At the rev-vdW-DF2 level, the neutral tin vacancy (V$_\text{Sn}$) (4-fold site) in tetragonal Rh4 Sb1 Sn3 Sr2 (P$\bar{4}$m2, No. 115) (30 atoms per supercell) shows a N(E) within ~0.4 eV of E$_{F}$ of 0.608 states/eV per atom. At the DFT-HSE06 level, neutral gallium on the lithium site (Ga$_\text{Li}$) (site 2 of 2) in monoclinic Al1 Ga2 Li3 O6 (C2/m, No. 12) (36 atoms per supercell) shows a calculated max. energy gap near E$_{F}$ of 3.904 eV and a calculated energy gap between occupied and unoccupied states of 2.521 eV. According to DFT-PBEsol, a (001)-oriented surface of tetragonal ordered YAs$_{0.2}$Sb$_{0.8}$ (I4/mmm, No. 139) (d$_{slab}$ = 15.1 Å) has a work function of 4.14 eV. At the DFT-HSE06 level, tetragonal La2 Po1 Te1 (P4/mmm, No. 123) shows a cell volume per atom of 34.9 Å³/atom. According to vdW-DF-cx, triclinic Ag1 F12 P2 (P$\bar{1}$, No. 2) has a formation energy per atom of -2.23 eV atom⁻¹. According to r2SCAN+D3(BJ)+SOC, α-Na$_{2}$UO$_{4}$ has a calculated smallest valence-to-conduction band gap at the same k-point of 1.919 eV. At the HISS level, a (100)-oriented surface of orthorhombic Ge2 Rh5 Si1 (Pbam, No. 55) (d$_{slab}$ = 13.4 Å) shows a N(E) within ~0.2 eV of E$_{F}$ of 0.395 states/eV per atom. At the HISS level, tetragonal Ba1 Ga4 Pd3 (P4/mmm, No. 123) shows a N(E) within ~0.4 eV of E$_{F}$ of 0.339 states/eV per atom. At the DD-RSH-CAM level, a tin-on-iron substitution (Sn$_\text{Fe}$) in tavorite FeSO$_{4}$F (C2/c, No. 15) (substitution level 1/4) (remark: not the ground state) shows a calculated max. energy gap near E$_{F}$ of 2.579 eV, a calculated energy gap between occupied and unoccupied states of 2.312 eV, a net spin magnetisation per cell of 14 μ_B and a highest spin magnetic moment among all atomic sites of 4.443 μ_B. According to DFT-PBEsol, the (010) surface of La3Co2Ga3 (C2/m) (6.5 Å film) has a N(E) within ~0.2 eV of E$_{F}$ of 0.751 states/eV per atom. According to PET-OMat-S (machine-learned potential), tetragonal Co1 Cr1 V2 (P4/mmm, No. 123) (remark: without LO-TO splitting) has a highest optical phonon frequency at Γ of 342 cm^-1. At the DFT-r2SCAN level, rhombohedral Ag1 Pt1 (R$\bar{3}$m, No. 166) shows a calculated band-gap energy of 0.00 eV. According to DFT-r2SCAN, a silicon-on-copper substitution (Si$_\text{Cu}$) in stannite Cu$_{2}$HgSnSe$_{4}$ (substitution level 1/8) has a substitutional energy of 2.29 eV. According to MACE-MPA-0 (machine-learned potential), a tantalum-on-nickel substitution (Ta$_\text{Ni}$) in B2 NiMn (Pm$\bar{3}$m, No. 221) (substitution level 1/16) has a substitutional energy of 0.55 eV. According to DFT-PBEsol, monoclinic Mg1 S2 Te2 Zn3 (Pm, No. 6) has a bulk modulus B$_{0}$ of 55 GPa. According to DFT-PBEsol, a neutral Sn vacancy in Sn4S5 (I4/m) (36-atom cell) has a N(E) within ~0.4 eV of E$_{F}$ of 0.375 states/eV per atom. According to DFT (LDA), Ga substituting for Zn in ScCo2ZnGe2 (P-3m1) (1 in 6) (remark: doubtful: it includes the strain energy of another functional's geometry) has a substitutional energy of -0.01 eV. According to SG4, monoclinic As2 Nb7 P6 Ta1 (Cm, No. 8) has a N(E) within ~0.4 eV of E$_{F}$ of 0.254 states/eV per atom. Experimentally, bulk Cu2 Ge1 S3 (Cc) has a band gap of 1.59 eV (exciton photoluminescence). According to DFT-HSE06, a (100)-oriented surface of orthorhombic Cu2 Ge1 S3 (Imm2, No. 44) (d$_{slab}$ = 5.6 Å) has a calculated smallest valence-to-conduction band gap at the same k-point of 0.701 eV. At the DFT-r2SCAN level, hexagonal Ga4 Mg1 Sr1 (P$\bar{6}$m2, No. 187) shows a cell volume per atom of 21.1 Å³/atom. At the HSEsol level, a (110)-oriented surface of tetragonal Ru2 Y3 Zn1 (P4/mmm, No. 123) (d$_{slab}$ = 7.2 Å) shows a work function of 3.75 eV. At the DFT-PBEsol level, a (100)-oriented surface of orthorhombic Ga1 Pd2 Sc2 (Immm, No. 71) (d$_{slab}$ = 6.4 Å) shows a N(E) within ~0.2 eV of E$_{F}$ of 0.989 states/eV per atom. According to DFT-r2SCAN, a (010)-oriented surface of monoclinic In3 La3 Rh2 (C2/m, No. 12) (d$_{slab}$ = 4.8 Å) has a work function of 3.14 eV. At the DFT-r2SCAN level, a thin film exposing the (10$\bar{1}$0) face of As2 Ba3 Bi1 Na3 (slab thickness of about 7 Å, indexed in the ordered cell, Ba atoms nearest the surface replaced with Sr) shows an EA of 2.28 eV. According to DFT-r2SCAN, Mn2Fe3Co4Ni3 (Cm) has a N(E) within ~0.4 eV of E$_{F}$ of 0.811 states/eV per atom, a spin polarization near E$_{F}$ of -52.49 % and a highest spin magnetic moment among all atomic sites of 3.142 μ_B. According to DFT-r2SCAN, Ti substituting for Au in NbAu2 (P6/mmm) (1 in 18) (remark: doubtful) has a net spin magnetisation per cell of 2.759 μ_B. At the DFT-r2SCAN level, a (11$\bar{2}$0)-oriented surface of rhombohedral Ba2 Ni1 Zn1 (R3m, No. 160) (d$_{slab}$ = 4.3 Å) shows a N(E) within ~0.2 eV of E$_{F}$ of 0.501 states/eV per atom. According to r2SCAN+SOC, a (101)-oriented surface of tetragonal Ag1 V1 Zr1 (P4/nmm, No. 129) (d$_{slab}$ = 11.8 Å) has a work function of 3.92 eV. According to DFT-HSE06, tetragonal Ge8 Ni3 Pt5 Si8 (I4/mmm, No. 139) (remark: doubtful: it includes the strain energy of another functional's geometry) has a formation energy per atom of -0.35 eV atom⁻¹. At the MS1 level, orthorhombic Cu1 Ga1 Se3 Zr1 (Cmcm, No. 63) (remark: doubtful) shows a conduction-band effective mass of 0.59 mₑ. At the HSEsol level, NbZn15Se16 (I-43m) (remark: doubtful: the moment doesn't fit the electron count, so bands are partly filled on this k-mesh) shows a calculated max. energy gap near E$_{F}$ of 1.389 eV, a calculated energy gap between occupied and unoccupied states of 0.000 eV and a highest spin magnetic moment among all atomic sites of 0.966 μ_B. At the MACE-MPA-0 (machine-learned potential) level, orthorhombic Ag2 Bi1 Mg2 Sb1 (Imma, No. 74) (remark: doubtful: the cell and its end members may not have kept one structure) shows a formation energy referenced to the P4/nmm phases of MgAgBi and MgAgSb of 6.826 meV/atom.